With MEAM (force field), we obtain for PdV8 (I4/mmm, No. 139) (at 3 GPa) a minimum optical phonon frequency ω_min at the Γ point (imaginary modes negative) of 134.1 1/cm. Calculations on SrCaPt3Zn (R3m) (at 15 GPa) with DFT (r2SCAN) yield a V/N of 17.2 Å³ per atom. With rVV10, we obtain for B20 ruthenium monosilicide ([001] axis strained uniaxially by -3%) (remark: without LO-TO splitting) an ω_max(Γ) of 433 1/cm. With r2SCAN+SOC, we obtain for CaHfPt2Al (I-4m2) (remark: doubtful: it includes the strain energy of another functional's geometry) a formation energy per atom of -1.04 eV atom⁻¹. With DFT (r2SCAN), we obtain for In3N7Sc4 (R3m, No. 160) (under uniaxial strain of -4.5% in the [0001] direction, other dimensions fixed) a minimum optical phonon frequency ω_min at the Γ point (imaginary modes negative) of 77.55 1/cm, a mean electronic dielectric constant ε_∞ of 8.409 and a n_∞ (orientational average) of 2.900. With RS-DDH, we obtain for Cd4HgSe6Zn (P3m1, No. 156) a calculated lowest direct band-gap energy E_dir of 1.066 eV. With DFT (r2SCAN), we obtain for AlB2-type niobium diboride (P6/mmm, No. 191) (biaxial ε_∥ = +0.8%, (10-10) plane) a N(E) within ~0.2 eV of E_F of 0.338 states/eV per atom, a mean carrier speed at the Fermi energy of 8.427 10⁵ m/s, a strain energy E_s of 2.310 meV per atom and a mean biaxial stress (tension positive) of 4.991 GPa. With DFT (PBEsol), we obtain for AlN3Sc2 (I4/mmm, No. 139) ([001] axis strained uniaxially by +2.25%) (remark: without LO-TO splitting) an ω_max(Γ) of 674 1/cm. With rSCAN, we obtain for C2HfNb (R-3m, No. 166) (biaxial ε_∥ = +3%, (11-20) plane) a calculated bandgap energy of 0.00 eV. With PET-MAD-S 1.6+D3(BJ) (machine-learned potential), we obtain for tantala (Ta2O5) (Pmmn, No. 59) (constrained to the V2O5 lattice) (remark: without LO-TO splitting) an ω_max(Γ) of 1121 1/cm. Calculations on NiAs-type barium monoxide (biaxial ε_∥ = +1%, (10-10) plane) with DFT (r2SCAN) yield a cell parameter along the c axis of 6.681 Å, a mass density of 6.134 g cm⁻³, a ⟨d_NN⟩ of 2.734 Å, a shortest O–neighbor distance in the first coordination shell of 2.734 Å, a d_max from O to its first coordination shell of 2.761 Å and an out-of-plane strain ε_⊥ for the (10-10) orientation of -0.875 %. In experiments on unstrained BaO (halite type, Fm-3m), the density is 6.02 g/cm³. Calculations on H2KN (Cm, No. 8) with PET-OMat-S (machine-learned potential) yield a V/N of 14.4 Å³ per atom. Measurements on H2KN (P21/m) find a volume of 13.86 Å³/atom (diffraction). Calculations on AlAuS2 (I-42d, No. 122) with DFT (r2SCAN) (remark: without LO-TO splitting) yield an ω_max(Γ) of 445 1/cm. Calculations on Na2MnSnI6 (R3) with HISS yield a Debye temperature Θ_D from the average sound velocity of 132.8 K. With MACE-MPA-0 (machine-learned potential), we obtain for AlGa2N2P (Imm2, No. 44) ((100) in-plane biaxial strain of +1.5%, no out-of-plane cell relaxation) a strain energy E_s of 4.990 meV per atom and a mean biaxial stress (tension positive) of 3.686 GPa. With MS0, we obtain for Cu4YZn2 (I4/mmm, No. 139) (biaxial ε_∥ = +1.5%, (001) plane) a N(E) within ~0.2 eV of E_F of 0.452 states/eV per atom.